DFT results

We ran r2SCAN+rVV10 on beta-gallium sesquiselenide (021) and found that its surface energy is 0.61 J/m2.
When K2Mg3SiP4 (Ibam) (temperature: 900, bands: hse06, carriers: holes, doping: 19) is calculated with AMSET without the carriers' screening of phonons (r2SCAN's bands fitted to HSE06's, with spin-orbit coupling), the Seebeck coefficient with 10¹⁹ holes per cm³ at 900 K by AMSET is 468 μV/K, the peak power factor with holes at 900 K by AMSET is 4.1 μW/(cm K²), the peak power factor with holes at 900 K by AMSET along the best axis is 5.8 μW/(cm K²), the ratio of the best axis's peak power factor with holes at 900 K by AMSET to the worst axis's at that doping is 2.1 and the peak figure of merit with holes at 900 K for an assumed lattice is 0.33.
We ran DFT (r2SCAN) on Y5ZnTe4 (I4/m) and found that its bulk modulus is 59 GPa.
When the (100) surface of CaBi2Se4 (Pnma) is calculated with DFT (r2SCAN), the surface energy is 0.23 J/m2.
When V4InAlC2 (P-6m2) is calculated with DFT (r2SCAN), the net magnetic moment is 0.00 μB/atom.
We ran anisotropic Eliashberg theory in r2SCAN on Ca3Ir4Ge4 (I-43m) and found that its superconducting temperature by anisotropic Eliashberg theory in r2SCAN is 5.0 K. Experiment gives it a superconducting temperature of 1.8 K (roughly, from the heat capacity, on a polycrystal).
We ran DFT (r2SCAN) on Os2Ge3 (Pbcn) and found that its formation energy is -0.06 eV/atom.
We ran linear response in r2SCAN on CaMg8 (I4/mmm) and found that its electron-phonon coupling λ is 0.28.